When hexagonal lanthanum tribromide is calculated with MACE-MPA-0 (machine-learned potential), the cell volume per atom is 32.4 Å³/atom. In experiments on LaBr3 (P63/m), the volume is 30.98 Å³/atom (diffraction).
When a sheet of CoCl2 (two layers, parallel, Cl over Co) is calculated with PBEsol, the ionisation energy is 5.74 eV.
When GaAlNAs (space group P3m1, no. 156) is calculated with WC, the cell volume per atom is 16.5 Å³/atom.
When ScInGa2O6 (space group P-3m1, no. 164) (1 + 1 superlattice) is calculated with HSE06, the theoretical band-gap energy is 4.03 eV.
When Mn3InC (space group Pm-3m, no. 221) is calculated with PBEsol, the magnetic moment per atom is 0.86 μB/atom.
We ran PBE on TaNb3As2P2 (space group Pmm2, no. 25) (remark: doubtful: it includes the strain energy of another functional's geometry) and found that its E_form is -0.79 eV/atom.
When an ultrathin sheet of titanium(IV) selenide is calculated with PET-OMat-S (machine-learned potential) (remark: doubtful: it includes the strain energy of another functional's geometry), the E_form is -1.11 eV/atom.
We ran PBE on ordered Sc0.5Al0.5N (space group P4/mmm, no. 123) and found that its cell volume per atom is 10.2 Å³/atom.